DFT results

Ge (germanium), at 1 GPa
functional: GGA-PBEsol
volume: 22.5 Å³ per atom
experiment: Ge (Fd-3m) at ambient pressure: volume 22.64 Å³/atom (298 K, diffraction)